compound & symmetry & system & theory & remark & result & experimental value \\
\hline
BiAu₄Sr₄Sb₃ & P4̄3m & - & r2SCAN & - & crystal density 8.138 g/cm³; mean nearest-neighbour distance 3.038 Å; lattice parameter a 7.044 Å; mean bond length at the Bi site for 4-fold coordination 3.088 Å; mean bond length at the Sb site for 4-fold coordination 3.038 Å & - \\
Zn₂RuLa₃ & P4/mmm & (001)-plane biaxial strain: -0.8% & HISS & - & atomic volume 25.5 A^3/atom & - \\
zinc-blende aluminum nitride & - & (001)-plane biaxial strain: +2% & evGW0@r²SCAN & - & computed band gap Eg 4.98 eV & unstrained AlN (zincblende, F-43m): band gap 5.34 eV \\
InGeO3 & P-31m & - & r²SCAN+D3(BJ) & - & ΔEf -1.69 eV atom⁻¹ & - \\
La2Cu3Si & Pmm2 & - & SevenNet-l3i5 (machine-learned potential) & - & atomic volume 21.2 A^3/atom & - \\
AlIn₂PSb₂ & Cm & at 2 GPa & HSE06 & - & lattice parameter a 14.28 Å; b-axis length 4.338 Å; lattice constant c 6.123 Å; crystal density 5.128 g/cm³; mean nearest-neighbour distance 2.514 Å; smallest first-neighbour distance of antimony 2.641 Å & - \\
Hf₅Ti₂C₇ & R3m & - & r²SCAN+SOC & - & computed smallest direct gap 0.917 eV & - \\
rhombohedral BaTiO3 & R3m & +1% biaxial strain in the (10-10) plane & r2SCAN & - & computed band gap Eg 2.68 eV & unstrained BaTiO3 (P4mm): band gap 3.2 eV \\
Pb2HfZrO6 & Imm2 & - & HSE06 & - & computed smallest direct gap 3.212 eV & - \\
AlZr₃CN & P3̄m1 & - & r2SCAN & - & crystal density 5.848 g/cm³; mean nearest-neighbour distance 2.400 Å; lattice parameter a 3.292 Å; lattice constant c 19.77 Å; average distance from the Zr site to its first coordination shell 2.303 Å & - \\
ZnAg₂GeTe₂Se₂ & P1 & - & r2SCAN & - & atomic volume 27.6 A^3/atom & - \\
Cs₆B₂SO₅ & Pm & - & r2SCAN & - & electron band mass 0.75 m₀ & - \\
ZnBaGe & P6₃/mmc & (0001)-plane biaxial strain: +2.4% & PBEsol & without LO-TO splitting & highest optical phonon frequency at Γ 178 cm⁻¹ & - \\
CuTi₂B₂ & Cmmm & - & PBEsol & - & average DOS within approximately ±0.2 eV of the Fermi level 0.405 states/eV per atom; G_VRH 150.9 GPa; modulus of elasticity (Hill average) 361.6 GPa; orientationally averaged unscreened plasma frequency 3.849 eV; directionally averaged resistivity–mean free path product 13.82 10⁻¹⁶ Ω m²; Poisson's ratio (Voigt–Reuss–Hill average) 0.198 & - \\
AuK₂As & Cmcm & - & r2SCAN & - & electron band mass 0.32 m₀ & - \\
InK₅O₄ & P2/m & - & PBEsol & - & atomic volume 22.9 A^3/atom & - \\
Ba₃Se₂Te & P3̄m1 & - & PBEsol & - & ΔEf -1.97 eV atom⁻¹ & - \\
Ba₄SeSH₄ & Cmmm & - & MS2 & doubtful & hole effective mass mh* harmonically averaged over directions 2.462 m₀ & - \\
ordered CdS₀.₆₂₅Te₀.₃₇₅ & P3m1 & - & r²SCAN+D3(BJ) & - & atomic volume 28.3 A^3/atom & - \\
NiPtCoMn & Pmmm & (001)-plane biaxial strain: +0.75% & MVS & - & average DOS within approximately ±0.2 eV of the Fermi level 0.931 states/eV per atom; ⟨vF⟩ 3.269 10⁵ m/s; electron spin polarization in an energy window around EF -65.40 %; maximum local spin moment 3.696 μ_B & - \\
TiCu2 & P6/mmm & - & HSEsol & - & computed band gap Eg 0.00 eV & - \\
Cu₂SrSe₂ & I4/mmm & - & PBEsol & without LO-TO splitting & highest optical phonon frequency at Γ 188 cm⁻¹ & - \\
Ga₄AuCuLa₆ & I4/mmm & - & PBEsol & - & average DOS within approximately ±0.4 eV of the Fermi level 0.836 states/eV per atom; G_VRH 16.82 GPa; modulus of elasticity (Hill average) 46.13 GPa; maximum zone-centre phonon frequency ω_max of the modelled cell 158.9 cm⁻¹; E_mix (ref. La₃AuGa₂ and La₃CuGa₂, both P4/mmm) 4.924 meV atom⁻¹; Poisson's ratio (Voigt–Reuss–Hill average) 0.371 & - \\
Al₂Cd₂Se₅ & P3̄m1 & - & HSE12s & - & computed band gap Eg 1.43 eV & - \\